Computed values

[rev-vdW-DF2] AuAsS (space group Pca21), -1.5% isotropic strain within the (001) plane: energy relative to the unstrained structure = 3.612 meV/atom, mean biaxial stress (tension positive) = -1.736 GPa
[HSE06] NaVO2 (space group P2/c): highest spin magnetic moment among all atomic sites = 1.800 Bohr magnetons [measured: NaVO2 (C2/m): ordered moment = 0.98 μB (powder, for V)]